Simulation summary

* La2S3 [Pnma]: LAK v_L 4.91 km/s, transverse sound velocity 2.59 km/s, Debye characteristic temperature 289 K [measured: Debye temperature 317 K (α)]
* skutterudite CeP₁₂Ru₄: rev-vdW-DF2 computed band gap 0.2 eV [measured: optical gap 0.2 eV (filled skutterudite, optical)]
* zircon-type holmium vanadate: SCAN formation energy from the elements -3.3 eV/atom
* rhombohedral SbI3 [R-3]: r2SCAN+rVV10, corrected for spin-orbit coupling formation energy from the elements -0.4 eV/atom [measured: formation enthalpy -100.4 kJ/mol, or -0.2601 eV/atom (298 K)]
* orthorhombic tetrapotassium hexaniobate (K₄Nb₆O₁₇) [No. 33]: BLYP (remark: without LO-TO splitting) highest optical phonon frequency at Γ 870 1/cm
* L12 trinickel silicide: PBE+D3 lattice parameter a 3.465 Å [measured: a = 3.504 Å]
* Cs2Hg3I8 [Cm]: HSE06 (remark: it relaxed far from the starting structure) computed band gap 2.8 eV
* cubic CsSnCl3 [Pm-3m], on the r2SCAN+rVV10 structure: PBEsol-1/2 computed E_g^dir 2.18 eV [measured: optical gap 2.83 eV (at room temperature, by diffuse reflectance, on a powder)]
* cubic perovskite potassium metatantalate: r2SCAN+D4 lattice parameter a 3.985 Å [measured: a = 3.989 Å (single crystal)]
* corundum-type dititanium trioxide: r2SCAN atomization energy per atom 6.73 eV/atom [measured: cohesive energy 6.641 eV per atom (heats of formation)]
* trirutile cobalt(II) antimonate: HSE06 formation energy from the elements -1.5 eV/atom
* cubic ytterbium dititanate (Yb₂Ti₂O₇) [No. 227]: B3LYP spin moment of ytterbium 0.96 Bohr magnetons [measured: ordered moment 0.87 μB (for Yb, neutron powder diffraction)]